Within r²SCAN+D3(BJ)-ATM, Al on the Zn site ($\mathrm{Al_{Zn}}$) in Sr$_{2}$ZnSb$_{2}$ in Cmc2$_{1}$, orthorhombic (substituted fraction x = 1/6) is found to have a calculated widest band gap in the vicinity of the Fermi level of 0.615 eV and a calculated HOMO-LUMO gap of 0.000 eV. Within HSE, Mo on the Ga site ($\mathrm{Mo_{Ga}}$) (site 1 of 2) in β-gallium sesquiselenide (substituted fraction x = 1/12) is found to have a calculated widest band gap in the vicinity of the Fermi level of 1.196 eV, a calculated HOMO-LUMO gap of 1.196 eV, a net μ$_{spin}$ per cell of 1 Bohr magnetons and a maximum site-projected spin moment of 0.701 Bohr magnetons. In the lab, undoped Ga2Se3 (β, Cc) shows a band gap of 1.96 eV (300 K, indirect, electroabsorption). Within ωB97X, neutral H in an interstitial position ($\mathrm{H_{i}}$) in Mn$_{2}$Ga$_{2}$S$_{5}$ in P$\bar{3}$m1, trigonal (36-atom simulation cell) (remark: not the ground state) is found to have a calculated widest band gap in the vicinity of the Fermi level of 2.176 eV, a calculated HOMO-LUMO gap of 0.000 eV, a net μ$_{spin}$ per cell of 39 Bohr magnetons and a maximum site-projected spin moment of 4.500 Bohr magnetons. In the lab, undoped Mn2Ga2S5 (P-3m1) shows a band gap of 1.58 eV (powder, diffuse reflectance). Within rev-vdW-DF2, HgZn$_{3}$S$_{3}$Se in R3m, rhombohedral is found to have a calculated widest band gap in the vicinity of the Fermi level of 0.629 eV and a calculated HOMO-LUMO gap of 0.629 eV.